DFT results

Q: What does DFT (PBEsol) give for Pd2Si (Fm-3m)?
A: The bulk modulus B is 182 GPa.

When KCl (Fm-3m) is measured, the Poisson's ratio is 0.27 (sylvite), the longitudinal speed of sound is 3.926 km/s (295 K, Voigt-Reuss-Hill average of measured elastic constants), the transverse speed of sound is 2.183 km/s (rock salt, single crystal, 297 K, Hill average of single-crystal elastic constants, resonance) and the Debye temperature is 227 K (298 K, calorimetric, room temperature fit).
Q: What does DFT (PBEsol) give for potassium chloride (KCl)?
A: The ν (Hill average) is 0.272, the polycrystalline longitudinal sound velocity is 3.969 km/s, the transverse elastic wave velocity in the polycrystal is 2.221 km/s and the θ_D from the mean sound velocity is 235.6 K.

Q: What does DFT (PBEsol) give for ordered Hf0.5Zr0.5C (P4/nmm, No. 129) (2 + 2 superlattice)?
A: The bulk resistivity at room temperature is 16.4 uOhm cm.

When CaS (Fm-3m) is measured, the band gap is 4.41 eV.
Q: What does HSE06@PBE give for rock-salt CaS (Fm-3m)?
A: The theoretical band gap E_g is 3.50 eV.

Q: What does r2SCAN meta-GGA give for Hf2CN (R3m)?
A: The ρλ perpendicular to the c-axis is 17.19 10⁻¹⁶ Ω m² and the c-axis resistivity–mean free path product is 15.29 10⁻¹⁶ Ω m².

In experiments on LaAl3 (P63/mmc), the formation enthalpy is -176 kJ/mol (powder, direct calorimetry).
Q: What does PET-OMat-S (machine-learned potential) give for LaAl3 (P63/mmc)?
A: The formation energy from the elements is 0.17 eV per atom.

In experiments on NiAl (Pm-3m), the bulk modulus is 166 GPa.
Q: What does DFT (PBEsol) give for beta-nickel monoaluminide?
A: The bulk modulus B is 174 GPa.

Q: What does TPSS give for AlB2-type LuB2 (P6/mmm)?
A: The D(E) averaged from about 0.4 eV below to about 0.4 eV above E_F is 0.270 states/eV per atom.

Q: What does DFT (PBEsol) give for InAl2NAs2 (I-4m2)?
A: The modulus of rigidity (Hill average) is 35.28 GPa, the Hill-averaged Young's modulus is 93.04 GPa, the elastic stiffness constant C11 is 148.3 GPa, the elastic stiffness constant C12 is 71.85 GPa, the elastic stiffness constant C13 is 65.74 GPa and the elastic stiffness constant C33 is 92.55 GPa.

Q: What does r2SCAN meta-GGA give for fluorite-type PtGa2 (Fm-3m) (on the lattice of AuGa2)?
A: The D(E) averaged from about 0.2 eV below to about 0.2 eV above E_F is 0.413 states/eV per atom and the average v_F is 9.967 10⁵ m/s.

Q: What does r2SCAN meta-GGA give for MoVC2 (R-3m)?
A: The V/N is 9.6 A^3/atom.

Task: estimate the HSE06 hybrid DFT result for antifluorite rubidium sulfide (Fm-3m, No. 225).
Answer: theoretical lowest direct band-gap energy E_dir 3.457 eV

Q: What does DFT (PBEsol) give for In3N2P (P3m1, No. 156) (remark: doubtful)?
A: The ħω_p (directional average) is 1.817 eV, the Drude plasma frequency for light polarized in the basal plane is 2.027 eV, the c-axis Drude plasma frequency is 1.298 eV and the c-axis resistivity–mean free path product is 123.8 10⁻¹⁶ Ω m².

In experiments on Nb3In (Pm-3n), the band gap is 0 eV (a metal, no gap).
Q: What does rVV10 give for Nb3In (Pm-3n, No. 223)?
A: The theoretical band gap E_g is 0.00 eV.

When unstrained PdTe2 (P-3m1) is measured, the resistivity is 23 μΩ cm (single crystal, 295 K, electrical transport) and the electron–phonon coupling constant is 0.572 (by McMillan's formula, McMillan equation). When unstrained PdTe2 (hexagonal layered P-3m1) is measured, the resistivity is 24 μΩ cm (single crystal, in the basal plane, 300 K, four-probe electrical resistivity).
Task: estimate the DFT (PBEsol) result for merenskyite (palladium ditelluride) (+0.8% biaxial strain in the (0001) plane).
Answer: lowest Γ-point phonon frequency excluding acoustic modes (imaginary reported as negative) 72.39 1/cm, phonon resistivity ρ_ph perpendicular to c at T = 300 K 16.99 uOhm cm, c-axis electron-phonon resistivity at 300 K 21.18 uOhm cm, electron-phonon mass enhancement parameter λ 0.517 and electron mean free path (EMFP) at 300 K 8.006 nm

Q: What does SCAN give for Sc4Se3S (Pm-3m)?
A: The D(E) averaged from about 0.4 eV below to about 0.4 eV above E_F is 0.533 states/eV per atom.

Measurements on Ca2N (R-3m) find a volume of 24.02 Å³/atom (298 K, diffraction).
Task: estimate the DFT (PBEsol) result for Ca2N (R-3m).
Answer: V/N 23.2 A^3/atom

Experiment gives unstrained ZnSe (cubic, F-43m) a band gap of 2.8 eV.
Q: What does PW91 give for zinc selenide (ZnSe) (-2.4% uniaxial strain along [001], other dimensions held)?
A: The theoretical lowest direct band-gap energy E_dir is 1.372 eV.

Q: What does DFT (PBE) give for omeiite (OsAs2) (Pnnm)?
A: The hole eff. mass (directional harmonic avg.) is 1.098 m0.

Experimentally, LiI (Fm-3m) has a band gap of 6.0 eV.
Task: estimate the HSE06 hybrid DFT result for LiI (Fm-3m).
Answer: theoretical lowest direct band-gap energy E_dir 5.279 eV

Experimentally, BaMg2Sb2 (P-3m1) has a = 4.768, c = 8.129 Å (polycrystal, powder X-ray diffraction) and a density of 4.47 g/cm³ (Al2CaSi2 type, X-ray density).
Q: What does DFT (PBEsol) give for BaMg2Sb2 (P-3m1)?
A: The a-axis lattice constant is 4.761 Å, the unit-cell parameter c is 8.060 Å, the crystallographic density D_x is 4.508 g cm⁻³ and the average nearest-neighbor distance is 3.008 Å.

Q: What does MACE-MPA-0 (machine-learned potential) give for VZr2CN2 (I4mm)?
A: The formation energy from the elements is -1.17 eV per atom.

Q: What does PBE+D3 give for hcp magnesium (+0.5% biaxial strain in the (0001) plane)?
A: The c-axis resistivity–mean free path product is 9.127 10⁻¹⁶ Ω m², the strain energy is 0.328 meV/atom and the mean in-plane normal stress in the tension-positive convention is 0.427 GPa.

Q: What does PET-OMAD-S (machine-learned potential) give for hcp sodium?
A: The structural energy difference ΔE relative to the bcc phase is -1.00 meV/atom.